How well do first-principles methods describe B1 NpS?

Lattice constant a: measured: 5.527 Å (300 K) | calculated: PBEsol 5.414 Å